AgVO$_{3}$ (space group Pm, no. 6) / r2SCAN+U / atomic volume: 12.4 Å3/atom [experimental value: AgVO3 (C2/c): volume = 14.08 Å³/atom (diffraction)]
Si$_{8}$H$_{3}$Br$_{3}$ (space group P6$_{3}$, no. 173) / r2SCAN meta-GGA / ε(0): 6.6
ZnGeN$_{2}$ (space group P-4m2, no. 115) / QSGW with the vertex / E$_{g}$ (QSGW with vertex corrections): 3.08 eV / lowest direct QP bandgap (QSGW incl. vertex correction): 3.08 eV [experimental value: ZnGeN2 (Pna21): band gap = 3.2 eV]
CoAl(BO3)2 (space group R-3), temperature: 300 / r2SCAN+U / largest principal value of the r2SCAN+U BTE lattice thermal conductivity tensor at room temperature: 50.71 W/m-K / orientation-averaged κ$_{ph}$ at room temperature with all elements monoisotopic (Boltzmann transport, r2SCAN with a Hubbard U correction): 47.93 W/m-K / Γ$_{4ph}$/Γ$_{total}$ of heat-carrying phonons at room temperature (r2SCAN+U, BTE): 2.0 % / mean free path at which the normalized cumulative κ$_{ph}$ reaches 0.5 at room temperature in r²SCAN+U BTE calculations: 64.9 nm / κ$_{L}$ along a at room temperature (BTE, r2SCAN+U): 50.71 W/m-K / b-axis lattice thermal conductivity κ$_{l}$ at room temperature from Boltzmann transport theory at the r²SCAN+U level: 50.71 W/m-K
BeSiN$_{2}$ (space group P-4m2, no. 115) / r2SCAN+rVV10 / atomic volume: 8.2 Å3/atom [experimental value: BeSiN2 (Pna21): volume = 8.36 Å³/atom (diffraction)]
AgAlP$_{2}$Se$_{6}$ (space group P-31c, no. 163) / r2SCAN meta-GGA / position of the strongest infrared absorption line: 231 cm-1 / band strength A of the most intense infrared absorption: 1287 km/mol per formula unit / volume-normalized sum of all IR mode intensities: 9.25 km/mol per Å³ / strength of the most intense infrared absorption line normalised to the summed strength of all lines: 56 % / highest Γ-point phonon frequency without LO–TO splitting: 482 cm-1
(0 0 1)-oriented Zn$_{2}$BiSb$_{3}$ surface (space group P4$_{1}$, no. 76) / r2SCAN meta-GGA / surface formation energy: 0.28 J/m^2
WFeGe (space group F-43m, no. 216) / r2SCAN meta-GGA / G: 119 GPa / elastic modulus: 305 GPa
La$_{12}$Ni$_{5}$Bi (space group Immm, no. 71) / r2SCAN, with independent particles / thin-film extinction coefficient (k) at λ = 193 nm: 1.72 / n$_{film}$(193 nm): 0.69 / film thickness required to reach an optical density of 3 at 193 nm: 67 nm
Ba$_{4}$BiGaSb$_{2}$O$_{12}$ (space group P4/m, no. 83) / r2SCAN+rVV10 / atomic volume: 14.4 Å3/atom
LiSrFeAs$_{2}$ (space group Cccm, no. 66) / r2SCAN meta-GGA / ΔE$_{f}$: -0.83 eV atom⁻¹
(1 0 0)-oriented GdTaON$_{2}$ surface (space group Pna2$_{1}$, no. 33) / r2SCAN meta-GGA / surface formation energy: 1.53 J/m^2
MgBe$_{4}$Te$_{5}$ (space group P2$_{1}$, no. 4) / HSEsol / ΔE$_{f}$: -0.57 eV atom⁻¹
LiIn$_{2}$PTe$_{2}$ (space group I-4m2, no. 119) / r2SCAN+rVV10 / computed band gap E$_{g}$: 1.23 eV
La2O (space group P4/mmm), (110) surface / r2SCAN meta-GGA / electron work function: 2.43 eV
PdGa3 (space group P42/mnm) / r2SCAN, from the optical spectrum / free-carrier plasma frequency ω$_{p}$: 3.99 eV
Os2AgB3 (space group P-3m1) / r2SCAN+rVV10 / ΔE$_{f}$: -0.18 eV atom⁻¹
Ba$_{16}$GeO$_{17}$ (space group P2$_{1}$/m, no. 11) / r2SCAN meta-GGA / r2SCAN high-frequency relative permittivity: 4.10
Sn2SbAs3 (space group I4/mmm) / r2SCAN+rVV10 / atomic volume: 23.7 Å3/atom
Sc$_{3}$InS$_{6}$ (space group R3, no. 146) / HSE06 hybrid DFT / computed band gap E$_{g}$: 2.41 eV
Ag$_{3}$PbGe$_{2}$Si$_{2}$P$_{6}$ (space group Fmm2, no. 42) / r2SCAN meta-GGA / G: 38 GPa / elastic modulus: 97 GPa
Ti$_{4}$NbN$_{3}$ (space group P6$_{3}$/mmc, no. 194) / r2SCAN meta-GGA / net spin moment: 0.00 μ_B/atom
KAuBiBr (space group P-3m1, no. 164) / optB86b-vdW / computed band gap E$_{g}$: 0.00 eV
CsSnCl3 (space group R3c) / HSE06 hybrid DFT / computed band gap E$_{g}$: 3.44 eV [experimental value: CsSnCl3 (phase not stated): band gap = 2.8 eV]
ScNbN$_{2}$ (space group P2$_{1}$/m, no. 11), no spin / r2SCAN meta-GGA / atomic volume: 10.9 Å3/atom
CsCu$_{3}$O$_{2}$ (space group P-3m1, no. 164) / r2SCAN meta-GGA / crystallographic density D$_{x}$: 4.68 g/cm3 / decomposition energy (negative if stable): -13 meV atom⁻¹ / atomisation energy per atom: 3.83 eV atom⁻¹
RbNi$_{2}$F$_{6}$ (space group Fd-3m, no. 227) / r2SCAN meta-GGA / plasma energy (minimum over polarisation directions): 1.63 eV / second-largest principal plasma energy ħω_p as a fraction of the largest: 1 / solar absorptance of a flat surface: 71 % / visible light transmittance of a film 200 nm thick: 85 % / localized surface plasmon resonance quality factor −ε$_{1}$/ε$_{2}$ at 555 nm: 0.00 / reflectance at 555 nm: 1 %
Na$_{2}$SnGeS$_{3}$ (space group Cm, no. 8) / r2SCAN meta-GGA / bulk modulus B: 25 GPa
(0 1 1)-oriented TiTaB$_{2}$ surface (space group Pmc2$_{1}$, no. 26) / DFT (PBEsol) / surface formation energy: 3.58 J/m^2
BeV$_{4}$Se$_{7}$S (space group R3m, no. 160) / r2SCAN meta-GGA / atomic volume: 19.5 Å3/atom
BaAg2P4 (space group Fddd), (151) surface / r2SCAN+rVV10 / electron work function: 4.23 eV
Bi$_{12}$SiO$_{20}$ (space group I23, no. 197), wavelength: 248, thickness: 2000, diameter: 50, bias: 3, gap: HSE06, bands: semilocal / AMSET (on r2SCAN's bands) / photodiode electron mobility μ$_{n}$: 12.3 cm² V⁻¹ s⁻¹ / photodiode hole mobility μ$_{h}$: 5.2 cm² V⁻¹ s⁻¹